CaMg₃H₈ (Immm, No. 71), at a pressure of 1.5 GPa by PBEsol => lattice constant a 6.320 Å, lattice constant b 6.278 Å, lattice constant c 6.581 Å, density 1.540 g/cm³, mean distance to the nearest neighbour 1.936 Å, shortest distance from H to its first shell of neighbours 1.879 Å
maricite-type AgMnVO₄ by PBE+U => lattice constant a 9.770 Å, lattice constant b 6.902 Å, lattice constant c 5.439 Å; vs experimental value: a = 9.539, b = 6.813, c = 5.332 Å (single crystal, single-crystal X-ray diffraction, on the paper's own axes)
wurtzite ZnTe (P63mc), +1% biaxial strain in the (0001) plane by PBE => lattice constant a 4.403 Å, lattice constant c 7.140 Å, density 5.346 g/cm³, mean distance to the nearest neighbour 2.684 Å, shortest distance from Te to its first shell of neighbours 2.684 Å, longest distance from Te to its first shell of neighbours 2.692 Å; vs experimental value: unstrained ZnTe (F-43m): density = 5.636 g/cm³ (300 K); unstrained ZnTe (wurtzite, P63mc): a = 4.31, c = 7.09 Å (298 K)
Co₂OS (P6̄m2, No. 187), at a pressure of 10 GPa by PBEsol => lattice constant a 2.982 Å, lattice constant c 4.976 Å, density 7.192 g/cm³, mean distance to the nearest neighbour 2.122 Å
Hf₂ZrC₃ (Fmmm, No. 69) by PBE => lattice constant a 4.667 Å, lattice constant b 4.668 Å, lattice constant c 14.01 Å, density 10.54 g/cm³, mean distance to the nearest neighbour 2.321 Å
2H-copper gallium oxide, (112̄0)-plane biaxial strain: +1% by LDA => lattice constant a 2.959 Å, lattice constant c 11.43 Å, density 6.390 g/cm³, mean distance to the nearest neighbour 1.874 Å, shortest distance from Ga to its first shell of neighbours 1.976 Å, longest distance from Ga to its first shell of neighbours 1.994 Å; vs experimental value: unstrained CuGaO2 (R-3m): density = 6.034 g/cm³ (X-ray)
ordered W₀.₅Mo₀.₅B (I4̄m2, No. 119) by PBEsol => lattice constant a 3.113 Å, lattice constant c 16.89 Å, density 12.23 g/cm³, mean distance to the nearest neighbour 2.091 Å
Al₂PBi (R3m, No. 160) by PBE => lattice constant a 4.199 Å, lattice constant c 20.78 Å, density 4.615 g/cm³, mean distance to the nearest neighbour 2.490 Å, shortest distance from P to its first shell of neighbours 2.388 Å, longest distance from P to its first shell of neighbours 2.513 Å
PdPtTe₂ (P3̄m1, No. 164) by PBE => lattice constant a 4.231 Å, lattice constant c 5.730 Å, density 10.41 g/cm³, mean distance to the nearest neighbour 2.819 Å
Ni₆BSi₂ (P6̄2m, No. 189) by PBEsol => lattice constant a 6.078 Å, lattice constant c 2.805 Å, density 7.758 g/cm³, mean distance to the nearest neighbour 2.212 Å, shortest distance from Ni to its first shell of neighbours 2.048 Å, longest distance from Ni to its first shell of neighbours 2.805 Å; vs experimental value: a = 6.105, c = 2.895 Å (diffraction)
Ag₂NiSn (Pm, No. 6) by PBE => lattice constant a 5.569 Å, lattice constant b 4.490 Å, lattice constant c 5.636 Å, density 9.329 g/cm³, mean distance to the nearest neighbour 2.673 Å, β of the conventional cell 96.78 °
CdMnSeTe (R-3m) by LDA => lattice constant a 3.697 Å, lattice constant c 42.25 Å, density 7.448 g/cm³, mean distance to the nearest neighbour 2.654 Å